Computed values

With PBE, we obtain for a (11-20) surface slab of NaCrSe2 (about 8 Å thick (on the ordered crystal's own axes)) a net moment of 0.75 μB per atom. With PBE, we obtain for a (311) surface slab of Au (about 12 Å thick, with Fe for the outermost Au) a work function of 4.35 eV. Calculations on a (110)-oriented surface of orthorhombic FeNi2Zn (Pmmm, orthorhombic) (6.1 Å film) with PBE yield a work function of 4.47 eV. With MACE-MPA-0 (machine-learned potential), we obtain for monoclinic NiRh2Te4 (Cm, monoclinic) a bulk modulus of 81 GPa. Calculations on a (010)-oriented surface of orthorhombic LiBC5 (Amm2, orthorhombic) (11.5 Å film) with PBE yield an ionization potential of 5.22 eV. With PBEsol, we obtain for a (11-20)-oriented surface of rhombohedral LaAgO2 (R-3m, rhombohedral) (7.6 Å film) a mean distance to the nearest neighbour of 2.078 Å, a distance between the film's outermost nuclei of 5.346 Å and a shortest distance between two atoms of 1.996 Å. Calculations on O on the N site (site 1 of 2) in β-Cr2N (1 in 9) with PBEsol yield a substitution energy of -0.20 eV. With PBEsol, we obtain for a (11-20)-oriented surface of rhombohedral YInTeSe (R3m, rhombohedral) (6.3 Å film) an electron affinity of 3.27 eV. With PBEsol, we obtain for rhombohedral ordered Ba0.5Sr0.5TiO3 (R3m, rhombohedral) a lattice constant a of 5.578 Å, a lattice constant c of 13.70 Å, a density of 5.624 g/cm³, a mean distance to the nearest neighbour of 2.059 Å and a mean distance from Ti to its 6 nearest neighbours of 1.977 Å. Calculations on rhombohedral ordered ZnS0.5Se0.5 (R3m, rhombohedral) with MACE-MPA-0 (machine-learned potential) yield a volume of 22.0 Å³ per atom. With PBE+D3(BJ), we obtain for In on the Hf site in trigonal ordered Hf0.5Zr0.5SSe (P3m1, trigonal) (under +2.4% of biaxial strain in the (0001) plane, 25% In) (remark: doubtful) a net spin moment of the cell of 0.311 μB and a largest spin moment on one atom of 0.051 μB. Calculations on a neutral Si-on-Ge antisite defect in monoclinic GeSiN2O (Cm, monoclinic) (30-atom cell, from the pure elements) with MACE-MPA-0+D3(BJ) (machine-learned potential) yield a defect formation energy of -2.74 eV. With HSE06@PBE, we obtain for rhombohedral ordered Mg0.5Zn0.5O (R-3m, rhombohedral) a calculated smallest direct gap of 4.846 eV. Experiment gives Mg0.5Zn0.5O (alloy, P63mc) a band gap of 4.5 eV (film). Calculations on orthorhombic ordered Sc0.6Al0.4N (Immm, orthorhombic) with PBE yield a lowest optical phonon at the zone centre (negative if imaginary) of 89.24 cm⁻¹. With LDA, we obtain for hexagonal Cu2AlSn (P-6m2, hexagonal) (remark: doubtful) a density of states within about 0.4 eV of the Fermi level of 0.331 states/eV per atom. Calculations on trigonal ordered PtTe0.5S1.5 (P-3m1, trigonal) with rVV10 (remark: doubtful: the cell and its end members may not have kept one structure) yield an energy of mixing from PtS2 and PtTe2 in the P-3m1 structure of 28.50 meV/atom. With PET-OMat-S (machine-learned potential), we obtain for a (100)-oriented surface of tetragonal ordered Ga0.5Al0.5P (P-4m2, tetragonal) (9.7 Å film) a surface energy of 0.82 J/m². With r²SCAN, we obtain for CuZnAsBr (R3m) (remark: doubtful: it includes the strain energy of another functional's geometry) an energy of formation of -0.28 eV per atom. With RPBE, we obtain for a (100) surface slab of IrCo2Ni (about 10 Å thick ({100} on the underlying tetragonal axes), with Al for the outermost Co) a calculated band gap of 0.00 eV. Calculations on a (100)-oriented surface of matlockite-type BaFCl (8.9 Å film) with HSE06@PBE yield an electron affinity of 1.06 eV. Calculations on monoclinic CdHg5Se5S (Pm, monoclinic) with Stillinger-Weber (force field) yield a shear modulus (Hill average) of 21.49 GPa, a Young's modulus (Hill average) of 56.92 GPa, a highest zone-centre vibration of the computed cell of 336.7 cm⁻¹ and an energy of mixing from CdHg5S6 and CdHg5Se6 in the Pm structure of 2.878 meV/atom. Calculations on a (100)-oriented surface of anti-K2NiF4-type Ca4As2O (4.5 Å film) with HSE06 yield a calculated smallest direct gap of 1.462 eV. Calculations on an atomically thin sheet of GeBiScTe4 with PBEsol (remark: doubtful) yield an ionization potential of 5.70 eV. Calculations on N on the O site (site 2 of 6) in orthorhombic Ta3VO10 (Amm2, orthorhombic) (5% N) with PBEsol yield a lattice constant a of 7.066 Å, a lattice constant b of 7.057 Å, a lattice constant c of 9.331 Å, a mean distance from the doped site to its 2 nearest neighbours of 1.952 Å and a change in volume per atom of 1.572 %. Calculations on the (001) surface of rock-salt MgS (Fm-3m) (10.4 Å film) with r²SCAN yield an ionization potential of 5.86 eV. Calculations on an atomically thin sheet of monoclinic HfPtS4 (P2/m, monoclinic) (1 layer) with PBEsol yield an ionization potential of 5.98 eV. Calculations on As substituting for P (site 2 of 2) in Mn2P (P-62m) (16.7% As) with PBE yield a mean distance from the doped site to its 9 nearest neighbours of 2.410 Å and a change in volume per atom of 2.731 %. Calculations on a (10-10)-oriented surface of trigonal Ir3CuCo2Al6 (P-3m1, trigonal) (10.9 Å film) with MACE-MPA-0 (machine-learned potential) yield a surface energy of 2.07 J/m². With PBE, we obtain for S substituting for N (next to 4 Mo and 2 W) in WMoN2 (Pmm2) (12.5% S) a density of states within about 0.4 eV of the Fermi level of 0.558 states/eV per atom. Calculations on a (110) film of Pt2CdZn (about 8 Å thick) with LDA yield a density of states within about 0.2 eV of the Fermi level of 0.356 states/eV per atom. Calculations on a (010)-oriented surface of orthorhombic TaWO4 (Cmmm, orthorhombic) (10.6 Å film) with PBE yield a work function of 4.60 eV. With PBE, we obtain for a (110)-oriented surface of zinc blende HgSe (4.4 Å film) an ionization potential of 5.39 eV. In the lab, HgSe (F-43m) shows an ionisation energy of 5.8 eV (photoelectric threshold).